Simulation summary

| crystal | symmetry | case | functional | result | observed |
|---|---|---|---|---|---|
| PbTiO$_{4}$ | P4/nbm, No. 125 | - | r2SCAN+rVV10 | atomic volume 10.8 Å³ per atom | - |
| GaPO$_{4}$ | I4$_{1}$, No. 80 | - | an optimally tuned hybrid with spin-orbit coupling | calculated VBM–CBM gap 7.63 eV | GaPO4 (P3121): band gap 7.1 eV |
| CuFeO$_{2}$ | Pca2$_{1}$, No. 29 | - | r2SCAN+U | G-modulus 19 GPa; Young's modulus (Y) 52 GPa | - |
| Ti$_{4}$Mn$_{4}$N | R-3m, No. 166 | temperature: 300 | Boltzmann equation in PET-OMat, on a structure that the potential relaxed and DFT didn't | average phonon linewidth-to-frequency ratio at 300 K from the Boltzmann transport equation with a machine-learned interatomic potential 0.23 %; proportion of lattice thermal conductivity due to interband phonon tunnelling at 300 K (Boltzmann transport, machine-learned interatomic potential) 1.68 %; Γ$_{4ph}$/Γ$_{total}$ of heat-carrying modes (300 K, BTE, ML potential) 4.9 %; Λ at κ$_{cum}$/κ$_{L}$ = 0.5 (MLP-based phonon BTE, 300 K) 71.6 nm | - |